Computed values

SrZn2AlSi (space group Imm2) by r²SCAN+rVV10 → DOS near E_F (about ±0.2 eV) 0.210 states/eV per atom
KAlTe2 (space group I4/mcm) by HSE06 → calculated E_g 2.47 eV
Ta2V3Cr (space group R-3m) by MACE-MPA-0 (machine-learned potential) → lowest zone-centre optic mode frequency (negative when imaginary) 137.7 1/cm
Y2Se3 (space group Fddd), at the lattice parameters of Y2S3 by PBEsol → lowest zone-centre optic mode frequency (negative when imaginary) 42.55 1/cm
KInS (space group P21/m) by PBEsol (remark: doubtful) → static dielectric constant ε_0 16.0
Y2AuZn (space group P4/mmm) by MACE-MPA-0 (machine-learned potential) → polycrystalline shear modulus in the Voigt-Reuss-Hill approximation 32.99 GPa, VRH-averaged elastic modulus E 85.37 GPa, single-crystal elastic constant C11 105.8 GPa, single-crystal elastic constant C12 52.27 GPa, single-crystal elastic constant C13 50.30 GPa, single-crystal elastic constant C33 103.7 GPa
ordered Ta0.25Nb0.75Mo (space group Pmmm), uniaxial strain ε = +0.8% along [010] by PET-OMat-S (machine-learned potential) → lowest zone-centre optic mode frequency (negative when imaginary) 86.10 1/cm
ScPt2Sn (space group P4/mmm) by HSE06 → lowest zone-centre optic mode frequency (negative when imaginary) -33.32 1/cm
RbSi (space group P3m1) by vdW-DF → ΔE_f 0.03 eV per atom
CoIn4 (space group Pm-3m) by r2SCAN → average volume per atom 24.3 Å³ per atom
3R-AgInO2, under biaxial strain of +1.6% in the (11-20) plane, other dimensions fixed by PBEsol → energy relative to the unstrained structure 6.873 meV atom⁻¹, average of the two in-plane principal stresses (tension taken as positive) 4.900 GPa
SrPd5 (space group P6/mmm) by LDA → DOS near E_F (about ±0.2 eV) 0.864 states/eV per atom
Ti2CoAl3 (space group R-3m), at the lattice parameters of Ti2AgAl3 by SevenNet-0 (machine-learned potential) → lowest zone-centre optic mode frequency (negative when imaginary) -77.62 1/cm
Ni2InSn (space group P63/mmc) by HSEsol → DOS near E_F (about ±0.2 eV) 0.243 states/eV per atom
In5AlN3P3 (space group P3m1), +1.8% shear strain between [0001] and [1-100] by r2SCAN (remark: without LO-TO splitting) → highest optical phonon frequency at Γ 699 1/cm
TlGa3Al2P6 (space group P3m1) by r2SCAN → mass density 4.219 g/cm^3, average nearest-neighbour interatomic distance 2.384 Å, unit-cell parameter a 3.910 Å, c lattice constant 19.43 Å, mean bond length between the Tl site and its 4 nearest neighbours 2.533 Å
PbCd4Se5 (space group Imm2) by SCAN (remark: doubtful: it includes the strain energy of another functional's geometry) → ΔE_f -0.61 eV per atom
WIr2In (space group P4/mmm) by HSE12s+SOC → average volume per atom 15.6 Å³ per atom
Cu2ZnSnS4 (space group I-42m) by PET-OMat-S (machine-learned potential) (remark: without LO-TO splitting) → highest optical phonon frequency at Γ 326 1/cm; vs experiment: Cu2ZnSnS4 (I-4): highest zone-centre phonon = 352 cm⁻¹ (single crystal, polarised Raman scattering)
ordered GaP0.5Sb0.5 (space group R3m), uniaxial strain ε = +1.2% along [0001] by r2SCAN → unit-cell parameter a 4.088 Å, c lattice constant 20.39 Å, mass density 4.930 g/cm^3, average nearest-neighbour interatomic distance 2.447 Å, d_min(Sb–first shell) 2.574 Å, first-shell Sb bond distance (max.) 2.671 Å
NbNi (space group P4/mmm) by PBEsol → bulk modulus 210 GPa
La2Cd4Zn2GaSn (space group C222) by r2SCAN → mass density 7.327 g/cm^3, average nearest-neighbour interatomic distance 2.833 Å, unit-cell parameter a 6.437 Å, unit-cell edge length b 11.39 Å, c lattice constant 6.468 Å, mean bond length between the Cd site and its 5 nearest neighbours 2.726 Å
HfNiAl5 (space group P4/mmm) by LDA → average volume per atom 15.4 Å³ per atom
RuAsSe (space group P21/c) by PBEsol → lowest zone-centre optic mode frequency (negative when imaginary) 115.0 1/cm, orientation-averaged phonon thermal conductivity at 300 K 28.31 W/mK, directionally averaged lattice thermal conductivity at 300 K without isotope scattering 30.86 W/mK
InAl2P2Sb (space group Cm), -1.2% uniaxial strain along [100] by r2SCAN → lowest zone-centre optic mode frequency (negative when imaginary) 70.93 1/cm, orientation-averaged phonon thermal conductivity at 300 K 22.43 W/mK, directionally averaged lattice thermal conductivity at 300 K without isotope scattering 22.59 W/mK
Sc2IrSn (space group P4/mmm) by HSE06 (remark: doubtful) → average Fermi velocity 5.445 10⁵ m/s
Zn3InAlS6 (space group R3m) by r²SCAN+D3(BJ) (remark: doubtful: the gap is so narrow that the bands may be inverted) → electron effective mass m* 0.17 mₑ
Ag2Ga2SeTe3 (space group C2) by HSE06 → electron effective mass m* 0.10 mₑ
ordered In0.5Ga0.5Sn (space group P4/mmm) by optPBE-vdW → lowest zone-centre optic mode frequency (negative when imaginary) 34.89 1/cm
Cs3AgO2 (space group Ibam) by PBEsol → ΔE_f -0.89 eV per atom
SbCrF6 (space group R-3) by r²SCAN+rVV10 → ΔE_f -2.73 eV per atom
SrSnS3 (space group R-3c) by HSE06 → ΔE_f -1.06 eV per atom